Simulation summary

Crystal, Space group, System, Method, Result, experiment
Li2TiO3, C2/c, -, r2SCAN+U, mass density 3.52 g/cm3; energy relative to competing phases 5 meV per atom, "Li2TiO3 (β, C2/c): density 3.411 g/cm³ (ceramic, biphasic sample, nominal 90 mol% Li2TiO3 in Li4SiO4, XRD Rietveld refinement)"
Tl2O, "P-3m1, #164", carriers: holes, "a model fitted to full electron-phonon transport (PBEsol, on bands fitted to HSE06's, with spin-orbit coupling)", optimal orientation-averaged p-type S²σ from a model fitted to full e-ph matrix elements 21 μW/(cm K²), -
Sc3GeB, "Pm-3m, #221", -, r2SCAN meta-GGA, net magnetization 0.0 μB/atom, -
TaAg3Se4, "P-43m, #215", -, HSE06 hybrid DFT, mean atomic volume 31 A^3/atom, -
NiMg6O8, "Fm-3m, #225", -, "r2SCAN, harmonic", "lowest zone-centre optical mode frequency calculated with r2SCAN (negative if imaginary) 233 cm⁻¹; r2SCAN wavenumber of the highest optical mode at Γ excluding the non-analytical term 592 cm⁻¹; min. cell-doubling phonon freq. (r2SCAN, imaginary as negative) 148 cm⁻¹; phonon ω_min (r2SCAN, negative if imaginary, else 0) 0 cm⁻¹; ω_max (r2SCAN) 688 cm⁻¹; first moment of the normalized r2SCAN phonon density of states 418 cm⁻¹", -
Fe7Mn6, "R-3m, #166", -, "r2SCAN+DMFT at 600 K with a fixed double counting, paramagnetic, with an assumed rate for phonons", electrical resistivity at 600 K from dynamical mean-field theory 112 micro-ohm cm; paramagnetic DMFT Seebeck coefficient at 600 K -6 μV K⁻¹, -
AuPd3Sb6Te2, "R-3, #148", -, r2SCAN meta-GGA, net magnetization 0.0 μB/atom, -
ZrTe, "P4/nmm, #129", -, r2SCAN+D4, B0 49 GPa, -
Co3Pt, Pm-3m, -, r2SCAN meta-GGA, net magnetization 1.6 μB/atom, -
Mn3FeO4, I-42m, temperature: 300, "PET-OMat, anharmonic (SCPH), static frequency at 300 K, on a structure that the potential relaxed and DFT didn't", static frequency of the lowest-lying zone-centre optic mode at 300 K by SCPH with a machine-learning interatomic potential 109 cm⁻¹, -
VCuLi2Se2S2, "Pmn2_1, #31", -, r2SCAN meta-GGA, net magnetization 0.0 μB/atom, -
ZrSeS, P3m1, -, r2SCAN+rVV10, B0 36 GPa, -
MoLa2O6, "I4_1/acd, #142", -, HSE06 hybrid DFT, computed minimum direct energy gap 4.39 eV; computed band gap in the presence of spin-orbit coupling 4.27 eV; mass density 5.78 g/cm3; energy relative to competing phases -58 meV per atom, "optical gap 3.65 eV (at an unstated temperature, by reflection spectroscopy, on a powder)"
SnSb2Te4, "P2/m, #10", -, r2SCAN+rVV10, formation energy per atom -0.1 eV atom⁻¹, "SnSb2Te4 (R-3m): formation enthalpy -143.6 kJ/mol (powder, 298 K, EMF of concentration cells)"
Al15Co17, "Fm-3m, #225", gap: HSE06, "Meep, on r2SCAN", mask ΔBF between two pitches 5.1 nm; photomask dense-line image contrast 97.6 %, -
ordered Ga0.25Al0.75As, "P6_3mc, #186", -, "HSE06 with spin-orbit coupling where it matters, over all directions", conduction-band effective mass 0.31 m_e, -
Na2GeS3, Aea2, -, HSE06 hybrid DFT, computed band-gap energy 3.6 eV, -
SnAg2TeSe2, "Cmc2_1, #36", (101) face, r2SCAN+rVV10, surface formation energy 0.4 J m⁻², -
Cd2Ge2AsP3, "P222_1, #17", -, r2SCAN meta-GGA, mass density 4.83 g/cm3; energy relative to competing phases 4 meV per atom; atomisation energy per atom 3.03 eV atom⁻¹, -
TlBiSe2, P4/mmm, (001) surface, r2SCAN+rVV10, surface formation energy 0.2 J m⁻², -
β1-ZnNi, "P4/mmm, #123", -, r2SCAN meta-GGA, formation energy per atom -0.3 eV atom⁻¹, -
Ga6In3ScO12N2, "P3m1, #156", -, r2SCAN meta-GGA, G 86 GPa; E 226 GPa, -
ordered Hg0.5Cd0.5S2, "P2_1/c, #14", -, HSE06 hybrid DFT, computed minimum direct energy gap 1.60 eV, -
HfZnO3, "R-3c, #167", -, r2SCAN+rVV10, mass density 8.28 g/cm3; energy relative to competing phases 80 meV per atom; atomisation energy per atom 6.29 eV atom⁻¹, -